PET-OMAD-S (machine-learned potential) predicts that delta-NbNi3 (-1% uniaxial strain along [010]) has a volume of 11.8 Å^3/atom. Experimentally, unstrained NbNi3 (Pmmn) has a volume of 12.44 Å³/atom (diffraction). r²SCAN+rVV10 gives GeSeTe (space group P21/m) a volume of 26.9 Å^3/atom. AM05 predicts that BaSr3Pd (space group Pm-3m) (remark: doubtful) has an electronic DOS in a window of about ±0.2 eV centered on the Fermi energy of 0.524 states/eV per atom. HSE06 hybrid DFT predicts that Ag5Si (space group P-62m) (remark: without LO-TO splitting) has a highest Γ-point phonon frequency of 185 cm-1. MACE-MPA-0 (machine-learned potential) gives Pb4MgSe2Te3 (space group R3m) a lowest optical phonon frequency at Γ (imaginary shown as negative) of 27.80 cm-1. MACE-MPA-0 (machine-learned potential) gives Pt2Cl5F3 (space group Cm) a K_0 of 25 GPa. DD-r²SCANH gives AgInTe2 (space group I-42m) a calculated energy band gap of 1.97 eV. In experiments on AgInTe2 (I-42d), the band gap is 1.0 eV (approximate). DFT-LDA predicts that Pd2Al3Sn (space group Pn-3m) has an electronic DOS in a window of about ±0.4 eV centered on the Fermi energy of 0.350 states/eV per atom. GGA-PBEsol predicts that ZnInAlS4 (space group I-4) has an electron effective mass of 0.23 m0. PET-OMat-S (machine-learned potential) predicts that Y3Fe2Mg (space group P4/mmm) (remark: without LO-TO splitting) has a highest Γ-point phonon frequency of 211 cm-1. r²SCAN+D3(BJ) gives MgI2 (space group P6_3mc) (remark: without LO-TO splitting) a highest Γ-point phonon frequency of 291 cm-1. r²SCANh predicts that LiSbTe2 (space group R-3m) has a calculated energy band gap of 1.32 eV. r2SCAN meta-GGA gives Ba2B2S5 (space group P1) a total (electronic + ionic) dielectric constant of 7.4. HSE06 hybrid DFT gives K2Cd2OSe2 (space group C2/m) (-1.5% biaxial strain in the (010) plane) (remark: without LO-TO splitting) a highest Γ-point phonon frequency of 596 cm-1. r2SCAN meta-GGA gives WNb2Al (space group P4/mmm) a heat of formation of -0.15 eV/atom. MACE-MPA-0 (machine-learned potential) gives Mg2Zn2CdO5 (space group Cm) a heat of formation of -1.95 eV/atom. r2SCAN meta-GGA predicts that AgCuGa2Te2S2 (space group C2) has a mean separation ⟨d⟩ between tellurium and its 4 closest neighbors of 2.660 Å and a mean separation ⟨d⟩ between sulfur and its 4 closest neighbors of 2.372 Å. BLYP gives Bi2Se3 (space group P2_1/m) (-1.5% biaxial strain in the (100) plane) a volume of 36.6 Å^3/atom. As measured, unstrained Bi2Se3 (R-3m) has a volume of 28.38 Å³/atom (diffraction). GGA-PBEsol gives LaZnSi (space group P6_3/mmc) a heat of formation of -0.66 eV/atom. AM05 gives ScHgGaAl (space group Pmmm) a volume of 18.0 Å^3/atom. r²SCAN+rVV10+SOC predicts that InGaB2N4 (space group R3m) has an electron effective mass of 0.34 m0. GGA-PBEsol gives GeC (space group R3m) a lowest optical phonon frequency at Γ (imaginary shown as negative) of 77.66 cm-1, a mean electronic dielectric constant ε_∞ of 8.070, a zero-frequency electronic refractive index (directional average) of 2.841 and a n_e − n_o of 0.029. WC predicts that CaO2 (space group C2/c) (+1% uniaxial strain along [010]) has a calculated energy band gap of 3.09 eV. AM05 predicts that YRu2AsSi (space group I4mm) has a heat of formation of -0.89 eV/atom. HSE06 hybrid DFT predicts that Cs2AuF (space group R-3m) has a lowest optical phonon frequency at Γ (imaginary shown as negative) of 39.39 cm-1. GGA-PBEsol predicts that Ti3Li (space group P4/mmm) has an electronic DOS in a window of about ±0.2 eV centered on the Fermi energy of 1.343 states/eV per atom and a mean Fermi speed of 1.770 10⁵ m/s. HISS predicts that CaRuO4F (space group C2/m) has a volume of 17.0 Å^3/atom. PET-OMAD-S (machine-learned potential) predicts that BeCd3Te4 (space group Cm) has a Voigt–Reuss–Hill shear modulus of 16.27 GPa, an aggregate Young's modulus Y (VRH) of 43.33 GPa, a maximum phonon frequency at Γ (simulation cell) of 408.2 cm-1, a ΔH_mix relative to CdTe (P63mc) and BeTe (P63mc) of 46.69 meV atom⁻¹, a ν (Hill average) of 0.332 and a polycrystalline longitudinal sound velocity of 3.348 km/s. GGA-PBEsol gives CdHg3TeSe3 (space group Cm) a K_0 of 49 GPa. r2SCAN meta-GGA gives Na2Pd3O4 (space group Immm) a heat of formation of -0.99 eV/atom. DFT-LDA predicts that SrAuSi (space group P6_3/mmc) (remark: doubtful: it includes the strain energy of another functional's geometry) has a heat of formation of -0.68 eV/atom. GGA-PBEsol gives KNO2 (space group C2) a calculated E_g^dir of 2.518 eV.